According to rVV10, ZrVS3Se in Pm (-0.75% uniaxial deformation along [010]) has a lattice constant a of 5.886 Å, a lattice constant b of 3.501 Å, a lattice constant c of 6.152 Å, a density of 4.157 g/cm³, a mean distance to the nearest neighbour of 2.468 Å and a shortest distance from V to its first shell of neighbours of 2.417 Å.
At the LC-ωPBE level, SnZnSe2 in P3m1 shows a theoretical band gap of 4.88 eV.
According to GGA-PBEsol, InGaMgSe4 in R3m has a bulk modulus of 45 GPa.
At the PET-OMAD-S (machine-learned potential) level, TiV2C2 in R-3m (remark: without LO-TO splitting) shows a top optical phonon of 670 cm⁻¹.
At the GGA-PBEsol level, Mn3Ir in I4/mmm shows a volume of 11.4 Å³ per atom.
At the EAM (force field) level, TaCoAg in Cmcm (remark: doubtful: it relaxed to a cell whose proportions differ from the given one's by over 8%) shows a volume of 15.4 Å³ per atom.
At the MS-PBEl level, HfIrSi5 in P4/mmm shows a theoretical band gap of 0.00 eV.
According to LDA, BaLiPt in P4/nmm (remark: doubtful) has a density of states within about 0.2 eV of the Fermi level of 0.467 states/eV per atom.
According to GGA-PBEsol, Sc6IrCo5 in Cmmm has a density of states within about 0.4 eV of the Fermi level of 0.512 states/eV per atom, a spin polarisation near the Fermi level of 4.93 %, a shear modulus (Hill average) of 60.73 GPa, a Young's modulus (Hill average) of 158.6 GPa, a largest spin moment on one atom of 0.160 μB and a Poisson's ratio (Hill average) of 0.305.
At the r²SCAN level, FePdNi6 in P4/mmm shows a lowest optical phonon at the zone centre (negative if imaginary) of 132.8 cm⁻¹.
According to r²SCAN, tungsten dioxide in Pbca has a reflectance at 589 nm of 28.77 %, a refractive index at 589 nm of 2.851, an extinction coefficient at 589 nm of 1.086, a refractive index at 193 nm of 1.698 and an extinction coefficient at 193 nm of 1.073.
At the PET-MAD-S 1.6 (machine-learned potential) level, CaCu2Si2 in I4/mmm shows a volume of 16.0 Å³ per atom. In the lab, CaCu2Si2 (I4/mmm) shows a volume of 16.32 Å³/atom (diffraction).
According to LDA, W5TaNi2 in P-4m2 (remark: doubtful: it includes the strain energy of another functional's geometry) has an energy of formation of 0.11 eV per atom.
According to CHGNet 0.3.0+D3(BJ) (machine-learned potential), Sc2In2Al3N7 in Cm (-0.8% uniaxial deformation along [010]) has an energy relative to the unstrained cell of 0.162 meV/atom and a uniaxial stress, positive in tension of -0.992 GPa.
According to r²SCAN, K2RuH6 in P-3m1 has a volume of 12.0 Å³ per atom.
At the WC level, K2SrO2 in P-3m1 (remark: doubtful: the gap is so narrow that the bands may be inverted) shows a mean electron mass of 0.23 electron masses.
According to GGA-PBEsol, tetramanganese nitride in Pm-3m (-1.5% (110) biaxial strain) (remark: doubtful) has a density of states within about 0.2 eV of the Fermi level of 0.920 states/eV per atom, a spin polarisation near the Fermi level of 59.30 %, a largest spin moment on one atom of 2.956 μB, a magnetocrystalline anisotropy (positive for an easy axis) of 0.014 meV/atom, a magnetocrystalline anisotropy per volume (positive for an easy axis) of 0.225 MJ/m³ and an orbital moment of the most magnetic element of 0.020 μB. In experiments on Mn4N (Pm-3m), the magnetic anisotropy constant is 0.1 MJ/m³ (298 K, uniaxial perpendicular Ku, film on SrTiO3(001), shape anisotropy corrected, magnetic torque). In experiments on unstrained Mn4N (Pm-3m), the ordered moment is 3.8 μB (for Mn, 1a site).
According to HSE, Sc3GaAl4N8 in Cm (-2% (010) biaxial strain) has a lattice constant a of 20.62 Å, a lattice constant b of 3.322 Å, a lattice constant c of 5.639 Å, a density of 3.794 g/cm³, a mean distance to the nearest neighbour of 1.915 Å and a shortest distance from Ga to its first shell of neighbours of 1.894 Å.
At the HSE level, Pt5Ni2 in I4/mmm (uniaxially strained by +1.5% along [110], zero transverse strain) shows a theoretical band gap of 0.00 eV.
At the CHGNet 0.3.0 (machine-learned potential) level, V2WN3 in P3 (+2% (0001) biaxial strain) shows an energy relative to the unstrained cell of 6.175 meV/atom and a mean in-plane stress, positive in tension of 3.569 GPa.
According to HSE, WPt6Sn in P4/mmm has a density of states within about 0.2 eV of the Fermi level of 0.613 states/eV per atom.
At the r²SCAN level, SmIn2O4Cl in P4/mmm shows a density of states within about 0.2 eV of the Fermi level of 0.559 states/eV per atom, a spin polarisation near the Fermi level of 91.00 % and a largest spin moment on one atom of 4.920 μB.
According to PET-OMat-S (machine-learned potential), Ti3ZrBi2P2 in P-6m2 (P3m1 atomic arrangement with 23% mixed pairs) has a shear modulus (Hill average) of 53.54 GPa, a Young's modulus (Hill average) of 136.5 GPa, a highest zone-centre vibration of the computed cell of 392.2 cm⁻¹, a Poisson's ratio (Hill average) of 0.275, a longitudinal speed of sound in a polycrystal of 4.800 km/s and a transverse speed of sound in a polycrystal of 2.674 km/s.
According to GGA-PBEsol, Nb2TaAu2 in I4/mmm has a density of states within about 0.2 eV of the Fermi level of 0.663 states/eV per atom, a shear modulus (Hill average) of 72.09 GPa, a Young's modulus (Hill average) of 193.3 GPa, an elastic constant C11 of 264.0 GPa, an elastic constant C12 of 186.4 GPa and an elastic constant C13 of 153.8 GPa.